P4Se5 in P21; DD-RSH-CAM with spin-orbit coupling; calculated band gap: 2.55 eV
scheelite-type samarium arsenate; HSE06 (remark: 4f levels left out); calculated band gap: 6.24 eV
AlGa2N3 in Cmc21; HSE06; calculated band gap: 4.02 eV [expt.: AlGa2N3 (alloy, P63mc): band gap = 4.09 eV (film, photoluminescence peak)]
BaCr2O8Rb2 in R-3m; r2SCAN+U; calculated band gap: 3.32 eV
Mg5O2(AsO4)2 in P-1, no spin; r2SCAN+U; calculated band gap: 3.59 eV
Gd2W3O12 in C2/c; HSE06; calculated band gap: 5.23 eV
ilmenite-type sodium niobate; HSE06+D3; calculated band gap: 5.79 eV [expt.: NaNbO3 (perovskite, Pbcm): band gap = 3.3 eV]
Br2Mo2S in Cmcm; HSE06; calculated band gap: 1.79 eV [expt.: band gap = 1.64 eV (292 K, scanning tunnelling spectroscopy)]
La2BiN in P4/nmm; r2SCAN+rVV10; calculated band gap: 0.00 eV
P3SbSn2Zn2 in C2; HSE06; calculated band gap: 1.02 eV
wolframite-type magnesium tungstate in P2/c; HSE06; calculated band gap: 4.95 eV [expt.: band gap = 4.06 eV (wolframite, direct, optical absorption)]
rutile magnesium fluoride; HSE06; calculated band gap: 9.47 eV [expt.: band gap = 12.0 eV]
Sr6CdSn(BO3)6 in R-3; r2SCANh; calculated band gap: 5.42 eV
O6SnTi2 in P42/mnm; r2SCANh; calculated band gap: 3.01 eV
Ag2MnS4Sn in I-4; HSE06; calculated band gap: 1.80 eV [expt.: Ag2MnS4Sn (monoclinic): band gap = 2.0 eV]
In2O5Si in Pnnm; G0W0 with spin-orbit coupling; calculated band gap: 4.75 eV
Sr4Ti3O10 in I4/mmm; HSE06; calculated band gap: 3.38 eV [expt.: Sr4Ti3O10 (I4/mmm): band gap = 3.39 eV (film, 49.3 nm, in the basal plane, ellipsometry and reflectivity)]
As4Fe in C2221; HSE06; calculated band gap: 1.49 eV
GeSb3Te6 in P21/m; HSE06; calculated band gap: 0.00 eV
InO3Sn in P-31m; r2SCAN; calculated band gap: 1.45 eV
BNOSr in P21/c; r2SCAN; calculated band gap: 3.90 eV
stillwellite-type BNdO5Si in P31; HSE06 (remark: 4f levels left out); calculated band gap: 7.21 eV
chalcopyrite GeSb2Zn; HSE06; calculated band gap: 0.61 eV
thallium bismuth telluride in R-3m; HSE06 (remark: without spin-orbit coupling); calculated band gap: 0.76 eV